First-principles data

[hybrid DFT (HSE06)] Co-Ag compound CoAg (space group No. 166), at 4 GPa: total magnetic moment per atom = 1.0 μB/atom
[DFT (r2SCAN)] calcium yttrium oxide (CaY2O4) (space group No. 227): compression modulus = 120 GPa
[PET-MAD-S 1.6 (machine-learned potential)] Ta-Nb-Pd compound TaNbPd6 (space group No. 187): V/N = 15 A^3/atom
[rMS-RPBEl] FIPb, sheet, +2% uniaxial strain in its plane, at right angles to a shortest lattice vector, other dimensions held: electron affinity (EA) = 3.9 eV
[r2SCAN-L] Ni3Fe (space group Pmmm): average DOS within approximately ±0.2 eV of the Fermi level = 0.905 states/eV per atom, mean carrier speed at the Fermi energy = 3.010 10⁵ m/s, spin polarisation in the vicinity of the Fermi level = -67.63 %, largest local magnetic moment (spin contribution) = 2.824 μB, ΔE relative to Pm-3m = 35.47 meV atom⁻¹ [observed: Ni3Fe (Pm-3m): ordered moment 3 μB (for Fe, ordered alloy, approximate value, neutron scattering)]
[DFT-PBEsol] MoN4Na2Si (space group No. 82), +4.5% biaxial strain in the (001) plane, other dimensions held: energy relative to the unstrained structure = 26.46 meV atom⁻¹, direction-averaged in-plane stress σip (positive for tension) = 6.174 GPa
[DFT (r2SCAN)] Ti-Co-Pt compound TiCo6Pt5 (space group No. 65) (remark: doubtful): total magnetic moment per atom = 1.0 μB/atom
[DFT-PBEsol] Ag3F7Ge (space group No. 160), +3% uniaxial strain along [11-20] (remark: doubtful): hole effective mass (harmonic mean over directions) = 5.815 m0
[BEEF-vdW] Zn-Hf-Rh compound Zn3HfRh8 (space group No. 156): formation energy per atom = -0.2 eV atom⁻¹
[PBEsol+DMFT] BaVAs2O8 (space group C2/m), at 5 GPa: largest local d moment surviving at long times in the paramagnet = 0.982 μB, largest instantaneous d-shell moment m_inst = 1.525 μB
[DFT-PBEsol] Ga3AlN2As2 (space group Pm), on the lattice of Ga3AlN2P2: average DOS within approximately ±0.2 eV of the Fermi level = 0.055 states/eV per atom
[DFT-PBEsol] TiPtNi2Si4 (space group Pm), -2% uniaxial strain along [001]: V/N = 13 A^3/atom
[PET-OMat-S (machine-learned potential)] As6Ga7Sb (space group No. 160) (remark: without LO-TO splitting): highest-frequency Γ mode without LO–TO splitting = 258 cm-1
[SCAN+rVV10] 3R-AgInO2, +2.25% shear strain between [1-100] and [11-20]: CBM effective mass = 0.31 m0
[r2SCAN+D3(BJ)] CH3N3O2Se (space group No. 2), at 2 GPa (remark: without LO-TO splitting): highest-frequency Γ mode without LO–TO splitting = 3202 cm-1
[PBEsol+DMFT] Mn3N2 (manganese(II) nitride) (space group No. 139), +3% uniaxial strain along [001], other dimensions held (remark: not the ground state): largest local d moment surviving at long times in the paramagnet = 3.914 μB, largest instantaneous d-shell moment m_inst = 4.054 μB
[r2SCAN+D3(BJ)] C31H19N3 (space group No. 9), at 1.5 GPa: V/N = 9 A^3/atom [observed: C31H19N3 (Cc) at ambient pressure: volume 10.31 Å³/atom (102 K, diffraction)]
[hybrid DFT (HSE06)] Hg3Se2Te3Zn2 (space group No. 44), on the lattice of Cd3Zn2Se2Te3: calculated minimum direct band gap = 0.363 eV
[DFT (LDA)] lead cadmium mercury selenide (Pb2CdHgSe4) (space group No. 156): calculated Eg = 0.4 eV
[HSE12] Ta2N (ditantalum nitride) (space group No. 162), -2.4% uniaxial strain along [1-100]: average DOS within approximately ±0.2 eV of the Fermi level = 0.247 states/eV per atom, σ_uniaxial (tensile > 0) = -9.859 GPa
[DFT (r2SCAN)] hafnium chromium niobium carbide (HfCrNb2C4) (space group No. 12): average DOS within approximately ±0.2 eV of the Fermi level = 0.241 states/eV per atom, spin polarisation in the vicinity of the Fermi level = -23.53 %, largest local magnetic moment (spin contribution) = 2.431 μB
[DFT (r2SCAN)] strontium rhodium selenide (SrRh2Se6) (space group No. 162): lowest zone-center optical phonon frequency (negative if imaginary) = -43.45 cm-1
[DFT (r2SCAN)] perovskite cadmium titanate (space group No. 62), +1.6% uniaxial strain along [001]: strong-absorption onset (α = 10 μm⁻¹) = 2.985 eV, 589 nm reflectivity = 21.71 %, refractive index at 589 nm = 2.745, optical constant k at λ = 589 nm = 0.000, refractive index at 193 nm = 1.798, optical constant k at λ = 193 nm = 1.187
[BLYP] Ag2CdGeS3Se (space group No. 8) (remark: doubtful): hole effective mass (harmonic mean over directions) = 0.250 m0
[PBEsol+SOC] Hf-Pd-Sn compound HfPd6Sn (space group No. 123): average DOS within approximately ±0.2 eV of the Fermi level = 0.185 states/eV per atom
[DFT-PBEsol] Ni-In-Sn compound Ni12In3Sn (space group No. 123): total magnetic moment per atom = 0.1 μB/atom
[PET-OMat-S (machine-learned potential)] Mn-Ni-Al compound Mn3NiAl4 (space group No. 47): formation energy per atom = -0.4 eV atom⁻¹
[DFT (r2SCAN)] scandium carbide (Sc4C3) (space group No. 220), +0.5% biaxial strain in the (001) plane: V/N = 14 A^3/atom
[DFT-PBEsol] Ag-Sn compound Ag4Sn (space group No. 12), +1.2% biaxial strain in the (100) plane (remark: doubtful): average DOS within approximately ±0.2 eV of the Fermi level = 0.252 states/eV per atom
[DFT-PBEsol] potassium manganese chloride (KMn2Cl7) (space group No. 65) (remark: not the ground state; without LO-TO splitting): highest-frequency Γ mode without LO–TO splitting = 376 cm-1
[PET-OMat-S (machine-learned potential)] barium calcium arsenide (Ba2CaAs2) (space group No. 36): lowest zone-center optical phonon frequency (negative if imaginary) = 49.52 cm-1
[DFT (r2SCAN)] niobium phosphide (Nb3P4) (space group No. 71): formation energy per atom = -0.3 eV atom⁻¹